First-principles data

PBE0 predicts that BN (P-6m2) (at 1.5 GPa) has a calculated bandgap energy of 6.4 eV. In the lab, BN (P-6m2) at ambient pressure shows an optical gap of 6.04 eV (deep-UV cryogenic micro-photoluminescence of the exciton).
DFT-PBEsol gives anatase-type ZrO2 a Hill shear modulus of 38.66 GPa, a Hill-averaged Young's modulus of 108.4 GPa, an elastic tensor component C11 of 332.7 GPa, an elastic tensor component C12 of 108.3 GPa and an elastic tensor component C13 of 143.3 GPa. As measured, ZrO2 (monoclinic, P21/c) has a shear modulus of 96.5 GPa. As measured, ZrO2 (phase not stated) has a Young's modulus of 200 GPa (structural ceramic).
DFT-HSE06 predicts that ordered AlP0.5As0.5 (P3m1, no. 156) (biaxial ε_∥ = -2.4%, (11-20) plane) has a calculated direct band gap of 2.475 eV.
PET-OMAD-S (machine-learned potential) predicts that hexagonal close-packed Zn has a bulk modulus K of 80 GPa. In the lab, it shows a bulk modulus of 57 GPa (298 K).
DFT-PBEsol predicts that zinc-blende CdS (+1.2% uniaxial deformation along [111]) has an elastic strain energy of 0.613 meV/atom and a uniaxial stress σ (positive in tension) of 0.842 GPa.
DFT-PBEsol gives TiHf2C3 (P-3m1, no. 164) an in-plane ρ_0 × λ (⊥ c) of 26.51 10⁻¹⁶ Ω m², a ρ_0λ along c of 22.82 10⁻¹⁶ Ω m², a Poisson's ratio (Hill) of 0.204, an isotropic aggregate V_P of 6.840 km/s, a shear sound speed (polycrystalline) of 4.170 km/s and a Debye temperature Θ_D from the average sound velocity of 608.0 K.
PET-OMat-S (machine-learned potential) gives ordered Sc0.5In0.5N (P4/mmm, no. 123) (biaxial ε_∥ = -2%, (001) plane) (remark: doubtful) an average κ_L at 300 K of 14.32 W/m·K, a basal-plane (⊥ c) lattice thermal conductivity at T = 300 K of 16.86 W/m·K, a lattice thermal conductivity in the c direction at 300 K of 9.248 W/m·K and an average lattice thermal conductivity of the isotopically pure crystal at 300 K of 14.34 W/m·K.
HSEsol predicts that Be2MgP2 (P-3m1, no. 164) has a calculated bandgap energy of 1.2 eV.